With HSE, we obtain for NiCu3Ag2 (space group P-3m1) a volume of 13.8 Å³ per atom.
Calculations on Ga2AlPAs2 (space group I-4m2) (+1.6% (001) biaxial strain, out-of-plane dimension fixed) with GGA-PBEsol yield an energy relative to the unstrained cell of 5.432 meV/atom and a mean in-plane stress, positive in tension of 2.536 GPa.
With r2SCAN+SOC, we obtain for SrPt2Zn3 (space group P6/mmm) an energy of formation of -0.64 eV per atom.
Calculations on Ti4C2GeCd (space group P-6m2) with SevenNet-l3i5 (machine-learned potential) yield a lowest optical phonon at the zone centre (negative if imaginary) of 56.03 cm⁻¹.
Calculations on Pd2In3 (space group P-3m1) (uniaxial [0001] strain of +2.4%) with GGA-PBEsol yield a volume of 19.8 Å³ per atom.
With MS0, we obtain for Cs3AgBr2 (space group I4/mmm) a volume of 51.5 Å³ per atom.
With r²SCAN, we obtain for TiAuAl (space group F-43m) a mean electron mass of 0.74 electron masses.
Calculations on TaVNbRu (space group P4mm) with MACE-MPA-0 (machine-learned potential) yield a bulk modulus of 227 GPa.
Calculations on Ta4WMoAg2 (space group Amm2) with r²SCAN yield a density of states within about 0.2 eV of the Fermi level of 0.737 states/eV per atom.
With DD-RSH-CAM, we obtain for Zn2SnSe4 (space group I-4) (P = 3 GPa) a calculated band gap of 2.10 eV.
Calculations on ordered Cd0.25Hg0.25Zn0.5S (space group Cm) (uniaxial [010] strain of -0.75%) with r²SCAN yield a volume of 22.4 Å³ per atom.
With r²SCAN, we obtain for IrN2 (space group Pnnm) a volume of 9.2 Å³ per atom.
Calculations on BaCaZn2Ag2 (space group P-3m1) with HSE yield a bulk modulus of 34 GPa.
Calculations on Na2PbCdCl6 (space group R3) with OFR2 yield a calculated smallest direct gap of 3.812 eV.
With GGA-PBEsol, we obtain for Sr2ZnO3 (space group Immm) an energy of formation of -2.20 eV per atom.
With r²SCAN, we obtain for BAl3SbAs3 (space group P3m1) a lowest optical phonon at the zone centre (negative if imaginary) of 51.32 cm⁻¹.
With SevenNet-0 (machine-learned potential), we obtain for Ta6AgSn (space group Pm-3) a lowest optical phonon at the zone centre (negative if imaginary) of 92.20 cm⁻¹.
Calculations on orthorhombic copper germanate (space group Pmma) with r2SCAN0 (remark: not the ground state) yield a net moment of 0.20 μB per atom.
Measurements on unstrained NbGa3 (I4/mmm) find a volume of 15.69 Å³/atom (diffraction). Calculations on NbGa3 (space group I4/mmm) (uniaxial [001] strain of -0.8%) with GGA-PBEsol yield a volume of 15.4 Å³ per atom.
As measured, LiPd2Sn (Fm-3m) has a volume of 15.36 Å³/atom (diffraction). Calculations on LiPd2Sn (space group Fm-3m) with PET-MAD-S 1.6 (machine-learned potential) yield a volume of 15.6 Å³ per atom.
Calculations on Zr2VCN (space group C2) with r²SCAN yield a lattice constant a of 9.479 Å, a lattice constant b of 5.527 Å, a lattice constant c of 6.084 Å, a density of 6.516 g/cm³, a mean distance to the nearest neighbour of 2.118 Å and a β of the conventional cell of 123.9 °.
With DFT-LDA, we obtain for AlB3N3P (space group R3m) a density of states within about 0.2 eV of the Fermi level of 0.090 states/eV per atom.
Calculations on TlPbTeI (space group R3m) with r²SCAN yield a lowest optical phonon at the zone centre (negative if imaginary) of 39.04 cm⁻¹, a mean lattice thermal conductivity at 300 K of 0.428 W/(m K), a lattice thermal conductivity across the c axis at 300 K of 0.437 W/(m K), a lattice thermal conductivity along the c axis at 300 K of 0.410 W/(m K) and a mean lattice thermal conductivity at 300 K with a single isotope of each element of 0.429 W/(m K).
Calculations on MgCd2Ti3Ru3Ir3 (space group Imm2) with optB88-vdW yield a density of states within about 0.4 eV of the Fermi level of 0.780 states/eV per atom.
Calculations on Ta4Nb2C3 (space group P31m) with GGA-PBEsol yield a calculated band gap of 0.00 eV.
With GGA-PBEsol, we obtain for ordered SnS0.25Se0.75 (space group R-3m) a lowest optical phonon at the zone centre (negative if imaginary) of 29.13 cm⁻¹.
Calculations on NbWAlCu (space group Pmm2) with BEEF-vdW yield a density of states within about 0.2 eV of the Fermi level of 0.703 states/eV per atom and a mean Fermi velocity of 3.018 10⁵ m/s.
With r2SCAN+rVV10, we obtain for HfSeTe (space group P3m1) (+3% biaxial strain parallel to (0001)) an energy relative to the unstrained cell of 17.49 meV/atom and a mean in-plane stress, positive in tension of 3.268 GPa.
Calculations on MgMnCr4Se8 (space group F-43m) with GGA-PBEsol (remark: doubtful) yield a mean electron mass of 0.48 electron masses.
With HSE, we obtain for ordered AlP0.6As0.4 (space group Imm2) a calculated band gap of 2.13 eV.
With DFT-LDA, we obtain for Sc4TiVPd6 (space group C2/m) a net moment of 0.25 μB per atom.
With r²SCAN, we obtain for Cu2As (space group Fm-3m) (remark: without LO-TO splitting) a top optical phonon of 202 cm⁻¹.